Simulation summary

In2Ga4AlP7 (Imm2) (-2% uniaxial strain along [100]) was studied in PET-MAD-S 1.6 (machine-learned potential), where its average volume per atom equals 22 A^3/atom.
tetragonal B3N2P (I-4m2) was studied in r²SCAN, where its average volume per atom equals 8 A^3/atom.
Experiment gives YSi2 (P6/mmm) a volume of 17.71 Å³/atom (diffraction). Within r²SCAN, YSi2 (I4/mmm) is found to have an average volume per atom of 22 A^3/atom.
tetragonal Ba2IrZnN (P4/mmm) (uniaxial [110] strain of -2%) was studied in GGA-PBEsol, where its average volume per atom equals 24 A^3/atom.
When Al2Cu (I4/mcm) is measured, the volume is 14.96 Å³/atom (diffraction). fluorite-type Al2Cu (Fm-3m) was studied in GGA-PBEsol, where its average volume per atom equals 16 A^3/atom.
Within PET-MAD-S 1.6 (machine-learned potential), orthorhombic Ge3Si2C3 (Fmm2) is found to have an average volume per atom of 13 A^3/atom.
In the lab, NbNi3 (Pmmn) shows a volume of 12.32 Å³/atom (diffraction). Within MS1, cubic NbNi3 (Pm-3m) is found to have an average volume per atom of 12 A^3/atom.
tetragonal Y2ZnAl (P4/mmm) was studied in LDA, where its average volume per atom equals 22 A^3/atom.
Within MACE-MPA-0 (machine-learned potential), Mg2Cu3P (R-3m) is found to have an average volume per atom of 15 A^3/atom.
tetragonal CaCo2GeP (I4mm) was studied in r²SCAN, where its average volume per atom equals 15 A^3/atom.
Within PBEsol+D3(BJ), tetragonal BaB2C2 (I4/mcm) is found to have an average volume per atom of 13 A^3/atom.
In the lab, ZrSe3 (P21/m) shows a volume of 23.89 Å³/atom (diffraction). Within HSE06+D3(BJ), monoclinic ZrSe3 (P21/m) is found to have an average volume per atom of 22 A^3/atom.
Within PET-OMAD-S (machine-learned potential), tetragonal Al2BAs3 (I-4m2) is found to have an average volume per atom of 20 A^3/atom.
Within GGA-PBEsol, monoclinic GaAlP2 (C2/m) (1 GPa) is found to have an average volume per atom of 20 A^3/atom.
Within r2SCAN+rVV10, hexagonal LiRh (P-6m2) is found to have an average volume per atom of 13 A^3/atom.
rhombohedral HgGa4As4S (R3m) was studied in GGA-PBEsol, where its average volume per atom equals 23 A^3/atom.
monoclinic Ca4H6BrCl (C2/m) was studied in GGA-PBEsol, where its average volume per atom equals 14 A^3/atom.
tetragonal ZrScAg8 (P4/m) was studied in PET-OMat-S (machine-learned potential), where its average volume per atom equals 18 A^3/atom.
tetragonal TiVCo2As2 (P-4m2) was studied in r²SCAN, where its average volume per atom equals 14 A^3/atom.
Within GGA-PBEsol, CsKAgF5 (Pmmm) is found to have an average volume per atom of 20 A^3/atom.
monoclinic NaLi2TaO4 (C2/m) was studied in r2SCAN+D3(BJ)-ATM, where its average volume per atom equals 10 A^3/atom.
Within HISS, cubic LaAu4Pd (F-43m) is found to have an average volume per atom of 20 A^3/atom.
orthorhombic Hf2N2Te (Immm) was studied in r²SCAN, where its average volume per atom equals 19 A^3/atom.
Within MS-B86bl, orthorhombic TaRh2 (Cmcm) ((010) plane strained biaxially by -3.6%) is found to have an average volume per atom of 14 A^3/atom.